Simulation summary

1. LiF: GGA-PBE V/N 8.4 Å³ per atom [measured: volume = 8.17 Å³/atom (diffraction)]
2. Hf5N5O2 (space group C2/m, No. 12), -1.5% [010] uniaxial strain: GGA-PBEsol electronic DOS in a window of about ±0.4 eV centered on the Fermi energy 0.112 states/eV per atom, total energy per atom referenced to zero strain 4.325 meV per atom, longitudinal stress in uniaxial tension (+) or compression (−) -8.063 GPa
3. MoSeS (space group P-6m2, No. 187), under biaxial strain of +0.75% in the (0001) plane: PBE+D3(BJ) directionally averaged hole effective mass (harmonic mean) 0.815 m0, total energy per atom referenced to zero strain 1.442 meV per atom, average in-plane stress (tensile positive) 1.827 GPa
4. In2ScYO6 (space group R3, No. 146): GGA-PBEsol electron effective mass m* 0.33 m0
5. Ge4Sb2BrI (space group Cm, No. 8): PET-MAD-S 1.6 (machine-learned potential) bulk elastic modulus 32 GPa
6. Y3GaN4 (space group Pm, No. 6): GW (G0W0@PBE) theoretical minimum direct band gap 1.784 eV
7. alpha2-GaTi3: MACE-MPA-0 (machine-learned potential) V/N 16.4 Å³ per atom [measured: volume = 16.54 Å³/atom (diffraction)]
8. HgBr2 (space group P42/nmc), -2% biaxial strain in the (001) plane: rev-vdW-DF2 (remark: without LO-TO splitting) maximum zone-center phonon frequency (no LO-TO splitting) 167 cm⁻¹
9. SnS2, sheet: rSCAN theoretical minimum direct band gap 2.225 eV
10. L12 Pt3Fe (space group Pm-3m): PW91 (remark: not the ground state) elastic stiffness c12 185.4 GPa, elastic stiffness c44 94.31 GPa, largest on-site spin moment 3.217 Bohr magnetons, ν_VRH 0.346, polycrystalline longitudinal sound velocity 4.281 km/s, speed of sound (shear waves, polycrystal) 2.078 km/s [measured: ordered moment = 3.3 μB (for Fe)]
11. PbCdCs2Cl6 (space group Fm-3m, No. 225): HSE06 hybrid DFT theoretical band-gap energy 3.49 eV
12. PbCsClI2 (space group Pmmm, No. 47), at 4 gigapascals: GGA-PBE electron effective mass m* 0.32 m0
13. MnW3 (space group R-3m, No. 166): GGA-PBE (remark: doubtful) net spin moment 0.35 Bohr magnetons per atom
14. ZrHf3Se8 (space group P-1, No. 2): r2SCAN+D3(BJ) electron effective mass m* 0.50 m0
15. La2O3 (space group P-3m1), +1.2% biaxial strain in the (10-10) plane: PET-MAD-S 1.6 (machine-learned potential) lowest ω_opt(Γ) (< 0 if imaginary) 91.20 cm⁻¹
16. Fe3CrCo2O8 (space group R-3m, No. 166), under biaxial strain of -0.75% in the (0001) plane: GGA-PBE net spin moment 0.62 Bohr magnetons per atom [measured: unstrained CoFe1.5Cr0.5O4 (alloy, Fd-3m): saturation moment per atom = 0.416 μB (5 K, SQUID hysteresis loop to 5 T)]
17. HfGe2TiO8 (space group C2/m), +2% biaxial strain in the (010) plane, other dimensions held: AM05 theoretical minimum direct band gap 1.366 eV
18. InB5N3As3 (space group Cm, No. 8): rSCAN (remark: doubtful) electronic DOS in a window of about ±0.4 eV centered on the Fermi energy 0.034 states/eV per atom
19. Ti2N2O (space group Cmc21, No. 36), under biaxial strain of -3% in the (100) plane: WC theoretical band-gap energy 2.17 eV
20. SnRuSr2O6 (space group I4/m, No. 87), under biaxial strain of +1% in the (100) plane: GGA-PBE (remark: not the ground state) net spin moment 0.20 Bohr magnetons per atom
21. Cd2SSe (space group P-4m2, No. 115), -3.6% biaxial strain parallel to (001), zero out-of-plane strain: PBE+rVV10L directionally averaged hole effective mass (harmonic mean) 0.204 m0
22. CuBa2O2Cl (space group R-3m, No. 166), under biaxial strain of +1% in the (0001) plane: GGA-PBEsol relative change in the (0001) interplanar spacing -1.020 %
23. InAlP2 (space group P-4m2): GFN1-xTB (tight binding) bulk elastic modulus 70 GPa
24. NbTiC2 (space group P4/mmm, No. 123): GGA-PBEsol elastic stiffness c13 122.4 GPa, elastic stiffness c33 644.8 GPa, elastic stiffness c44 185.2 GPa, ν_VRH 0.209, polycrystalline longitudinal sound velocity 9.434 km/s, speed of sound (shear waves, polycrystal) 5.719 km/s